Task: estimate the GFN1-xTB (tight binding) result for alpha-titanium (+1.5% uniaxial strain along [0001]).
Answer: lowest optical phonon frequency at Γ (imaginary shown as negative) 148.4 cm⁻¹

Q: What does DFT-LDA give for SiS2-type beryllium chloride?
A: The cell volume per atom is 20.1 Å3/atom.
Experimentally, it has a volume of 22.58 Å³/atom (diffraction).

Q: What does LDA+SOC give for Ag3Cu3Sn2 [Pm, #6]?
A: The N(E) within ~0.2 eV of EF is 0.291 states/eV per atom.

Q: What does GGA-PBEsol give for Ti7IrSi8 [Pm, #6] (+1% biaxial strain in the (001) plane)?
A: The unit-cell edge length a is 4.990 angstrom, the unit cell dimension b is 3.726 angstrom, the lattice parameter c is 12.46 angstrom, the density is 5.390 g/cm³, the nearest-neighbor distance averaged over all atoms is 2.484 angstrom and the shortest Ti–neighbor distance in the first coordination shell is 2.506 angstrom.

Task: estimate the WC result for Rh2Cu [I4/mcm, #140] (+0.5% biaxial strain in the (100) plane).
Answer: magnetic moment per atom 0.53 μ_B/atom

Q: What does r2SCAN+rVV10 give for AsPSe3 [C2/m]?
A: The cell volume per atom is 23.3 Å3/atom.

Task: estimate the r²SCAN result for LiPbTiH6 [F-43m, #216].
Answer: calculated VBM–CBM gap 0.00 eV

Task: estimate the GGA-PBE result for Na4Cl3Br [I4/mmm] (remark: without LO-TO splitting).
Answer: highest Γ-point phonon frequency 182 cm⁻¹